{"compound": "GaAs", "space_group": "P4/mmm", "method": "DFT-PBE", "elastic constant C44 [GPa]": 4.08, "Poisson's ratio (Hill average)": 0.374, "Vickers hardness (empirical estimate) [GPa]": 2.234, "observed": "GaAs (F-43m): Poisson's ratio = 0.24; GaAs (zinc blende, F-43m): microindentation hardness = 721 kgf/mm² (20 g load, PMT-3 microhardness tester)"}
{"compound": "L12 NbRh3", "method": "DFT-PBEsol", "elastic constant C44 [GPa]": 202.7}
{"compound": "NaMgGa2Ge2", "space_group": "P3m1", "method": "PET-OMat-S (machine-learned potential)", "elastic constant C44 [GPa]": 28.14}
{"compound": "MnPtGe", "space_group": "P6_3/mmc", "method": "PET-OMat-S (machine-learned potential)", "elastic constant C44 [GPa]": 23.69, "Poisson's ratio (Hill average)": 0.370, "longitudinal speed of sound in a polycrystal [km/s]": 3.584, "transverse speed of sound in a polycrystal [km/s]": 1.626, "elastic Debye temperature [K]": 219.4}
{"compound": "CoCuAl", "space_group": "F-43m", "method": "DFT-PBEsol", "elastic constant C44 [GPa]": 13.61, "Drude plasma energy (mean over directions) [eV]": 4.186, "resistivity times mean free path, ρλ (mean over directions) [10⁻¹⁶ Ω m²]": 10.55, "Poisson's ratio (Hill average)": 0.460, "longitudinal speed of sound in a polycrystal [km/s]": 5.077, "transverse speed of sound in a polycrystal [km/s]": 1.377}
{"compound": "Be3La2P4", "space_group": "P-6m2", "method": "AM05", "remark": "doubtful", "elastic constant C44 [GPa]": 25.28, "Poisson's ratio (Hill average)": 0.304, "longitudinal speed of sound in a polycrystal [km/s]": 5.481, "transverse speed of sound in a polycrystal [km/s]": 2.907, "elastic Debye temperature [K]": 346.6}
{"compound": "Li5HfNAs2", "space_group": "P4/mmm", "method": "MACE-MPA-0 (machine-learned potential)", "elastic constant C44 [GPa]": 44.61, "Poisson's ratio (Hill average)": 0.230, "longitudinal speed of sound in a polycrystal [km/s]": 5.411, "transverse speed of sound in a polycrystal [km/s]": 3.203, "elastic Debye temperature [K]": 431.6}
{"compound": "Cu5Co3", "space_group": "P-6m2", "method": "SevenNet-l3i5 (machine-learned potential)", "elastic constant C44 [GPa]": 22.68, "Poisson's ratio (Hill average)": 0.394, "longitudinal speed of sound in a polycrystal [km/s]": 5.084, "transverse speed of sound in a polycrystal [km/s]": 2.124, "elastic Debye temperature [K]": 309.1}
{"compound": "Pd", "method": "DFT-PBEsol", "elastic constant C44 [GPa]": 78.19, "Poisson's ratio (Hill average)": 0.381, "longitudinal speed of sound in a polycrystal [km/s]": 4.799, "transverse speed of sound in a polycrystal [km/s]": 2.103, "elastic Debye temperature [K]": 289.3, "observed": "C44 = 71.73 GPa (cubic, single crystal, 300 K), Poisson's ratio = 0.394 (fcc, 298 K, annealed), longitudinal speed of sound = 4.57 km/s (ultrasonic), transverse speed of sound = 1900 m/s, or 1.9 km/s (fcc), Debye temperature = 270 K (resistivity, high-temperature value, from about a third of theta to theta)"}
{"compound": "Li2Cr2CS", "space_group": "P4mm", "method": "MACE-MPA-0 (machine-learned potential)", "elastic constant C44 [GPa]": 14.57, "Poisson's ratio (Hill average)": 0.297, "longitudinal speed of sound in a polycrystal [km/s]": 5.025, "transverse speed of sound in a polycrystal [km/s]": 2.700, "elastic Debye temperature [K]": 383.0}
{"compound": "TaNbN2", "space_group": "P3m1", "method": "PET-MAD-S 1.6 (machine-learned potential)", "elastic constant C44 [GPa]": 43.75, "Poisson's ratio (Hill average)": 0.380, "longitudinal speed of sound in a polycrystal [km/s]": 5.775, "transverse speed of sound in a polycrystal [km/s]": 2.540, "elastic Debye temperature [K]": 363.5}
{"compound": "SrTi3O6", "space_group": "P4/mmm", "method": "MACE-MPA-0 (machine-learned potential)", "elastic constant C44 [GPa]": 0.49, "Poisson's ratio (Hill average)": 0.429}
{"compound": "LiCuF2", "space_group": "P4/mmm", "method": "SevenNet-0 (machine-learned potential)", "remark": "doubtful: it relaxed to a cell whose proportions differ from the given one's by over 8%", "elastic constant C44 [GPa]": 19.75, "Poisson's ratio (Hill average)": 0.408, "longitudinal speed of sound in a polycrystal [km/s]": 4.615, "transverse speed of sound in a polycrystal [km/s]": 1.823, "elastic Debye temperature [K]": 282.0}
{"compound": "Ga2O3", "space_group": "R-3", "method": "CHGNet 0.3.0 (machine-learned potential)", "elastic constant C44 [GPa]": 45.94, "Poisson's ratio (Hill average)": 0.302, "longitudinal speed of sound in a polycrystal [km/s]": 6.105, "transverse speed of sound in a polycrystal [km/s]": 3.251, "elastic Debye temperature [K]": 492.2, "observed": "Ga2O3 (C2/m): Debye temperature = 562 K (single crystal, from elastic constants measured by resonant ultrasound spectroscopy); Ga2O3 (β, C2/m): Poisson's ratio = 0.295 (Voigt average from measured single-crystal stiffnesses)"}
{"compound": "LiGaS2", "space_group": "P3m1", "method": "SevenNet-l3i5 (machine-learned potential)", "elastic constant C44 [GPa]": 4.59}
{"compound": "PbSn4S5", "space_group": "I4/mmm", "method": "PET-OMAD-S (machine-learned potential)", "elastic constant C44 [GPa]": 11.15, "Poisson's ratio (Hill average)": 0.316, "longitudinal speed of sound in a polycrystal [km/s]": 4.001, "transverse speed of sound in a polycrystal [km/s]": 2.075, "elastic Debye temperature [K]": 239.6}